Simulation summary

[r2SCAN] NbPdSi [P-62m]: mean atomic volume = 15.1 A^3/atom
[r2SCAN] BaMgAg2 [R-3m]: mean atomic volume = 28.6 A^3/atom
[optB88-vdW] SiP [P-3m1], +1% biaxial strain in the (0001) plane: mean atomic volume = 21.3 A^3/atom [measured: unstrained SiP (Cmc21): volume 20.64 Å³/atom (293 K, diffraction)]
[r2SCAN] AuPt5 [P4/mmm]: mean atomic volume = 15.6 A^3/atom
[HSE06] AsB4N2P [R3m]: mean atomic volume = 9.1 A^3/atom
[MACE-MPA-0 (machine-learned potential)] WRu3 [Pm-3m]: mean atomic volume = 14.6 A^3/atom
[PBEsol] As3GaIn4Sb2 [R3m], pressure: 3 GPa: mean atomic volume = 28.1 A^3/atom
[r2SCAN] AgAuInY [I-4m2]: mean atomic volume = 20.9 A^3/atom
[HSE06+D3(BJ)] beta-white phosphorus, pressure: 0.5 GPa: mean atomic volume = 22.4 A^3/atom [measured: P (P-1) at ambient pressure: volume 26.47 Å³/atom (158 K, diffraction)]
[r2SCAN+D3(BJ)] Cs2Na2SeTe [P4mm]: mean atomic volume = 36.1 A^3/atom
[PBEsol] MgPbSn2Te4 [P2/m]: mean atomic volume = 30.5 A^3/atom
[HSE06] AgAl6Ba2Cu [R-3m]: mean atomic volume = 23.8 A^3/atom
[PBEsol] scandium bromide [Pm-3m]: mean atomic volume = 35.6 A^3/atom
[AM05] AlF6Rh [R-3]: mean atomic volume = 11.2 A^3/atom
[r2SCAN+SOC] In2La5N2Y [I4/mmm]: mean atomic volume = 26.4 A^3/atom
[vdW-DF3-opt2] BeAg2GeO4 [I-4]: mean atomic volume = 11.9 A^3/atom
[PBEsol] CoGeV [P63/mmc], under biaxial strain of -2.4% in the (0001) plane: mean atomic volume = 11.8 A^3/atom
[PET-OMAD-S (machine-learned potential)] CdHgZn3Te5 [Imm2]: mean atomic volume = 30.5 A^3/atom
[N12] InAlPAs [R3m], +0.5% biaxial strain in the (0001) plane: mean atomic volume = 23.8 A^3/atom
[LAK] ordered Si0.5Sn0.25Ge0.25 [Cc], -1% axial strain in the [001] direction: mean atomic volume = 24.7 A^3/atom
[PBEsol] PdTiZn2 [F-43m]: mean atomic volume = 14.2 A^3/atom
[BEEF-vdW] Mo2Te6Ti [R-3]: mean atomic volume = 27.5 A^3/atom
[PET-OMat-S (machine-learned potential)] Al6C3Te2S [C2]: mean atomic volume = 17.9 A^3/atom
[PBEsol] ordered In0.4Al0.6N [R3m]: mean atomic volume = 12.4 A^3/atom